First-principles data

Calculations on ThCl2 (R-3m) with rev-vdW-DF2 yield a volume of 25.9 Å³/atom.
Calculations on LiMnAs (P4/nmm, #129) with r2SCAN yield a volume of 17.4 Å³/atom. When LiMnAs (P4/nmm) is measured, the volume is 18.72 Å³/atom (diffraction).
Calculations on SO$_2$ (Aea2, #41) with rev-vdW-DF2 yield a volume of 17.8 Å³/atom. In experiments on SO2 (Aea2), the volume is 18.45 Å³/atom (143 K, diffraction).
With r2SCAN, we obtain for Cu$_2$ZnBr$_4$ (P-42m, #111) a volume of 25.2 Å³/atom.
Calculations on BiGeTe$_3$ (R3m, #160) (no spin) with optB86b-vdW yield a volume of 30.7 Å³/atom.
With PBE, we obtain for CuGeAs (P2$_1$3, #198) a volume of 17.7 Å³/atom.
Calculations on Cs$_4$CaF$_6$ (R-3m, #166) with r2SCAN yield a volume of 25.3 Å³/atom.
Calculations on KHf$_3$N$_4$ (R3m, #160) with r2SCAN yield a volume of 13.4 Å³/atom.
Calculations on TlInSiSe$_4$ (I-4, #82) with r²SCAN+rVV10 yield a volume of 28.6 Å³/atom.
With r2SCAN, we obtain for LaB$_2$ (P6/mmm, #191) a volume of 13.8 Å³/atom.
Calculations on KZrS$_2$ (P6$_3$/mmc, #194) with r2SCAN yield a volume of 22.5 Å³/atom.
With r2SCAN, we obtain for NaZnZr$_2$F$_{11}$ (C2/m, #12) a volume of 14.2 Å³/atom. Experimentally, it has a volume of 13.96 Å³/atom (293 K, diffraction).
Calculations on InAlO$_3$ (P6$_3$/mmc, #194) with r²SCAN+rVV10 yield a volume of 10.8 Å³/atom.
Calculations on MgThN$_2$ (P3m1, #156) with r2SCAN yield a volume of 16.2 Å³/atom.
Calculations on LiMg2Si (Fm-3m) with r2SCAN yield a volume of 17.8 Å³/atom.
With r²SCAN+rVV10, we obtain for Ba$_3$NbAs$_3$O (Pnma, #62) a volume of 31.6 Å³/atom.